{"formula": "Sr2YTaO6", "sg": "P21/c", "xc": "DD-r2SCANH with spin-orbit coupling", "calculated band gap [eV]": 6.54, "experiment": "optical gap 4.7 eV (at room temperature, from the onset of optical absorption)"}
{"formula": "Rb2Li3AlO4", "sg": "Ibam, no. 72", "xc": "the RPA on the volume (on PBEsol's orbitals)", "volume by the RPA [Å³ per atom]": 13.26}
{"formula": "KPdF4", "sg": "C2/c, no. 15", "xc": "r2SCAN+rVV10", "magnetic moment [μB per atom]": 0.00}
{"formula": "K2InBi", "sg": "P41, no. 76", "xc": "r2SCAN", "volume [Å³ per atom]": 41.4}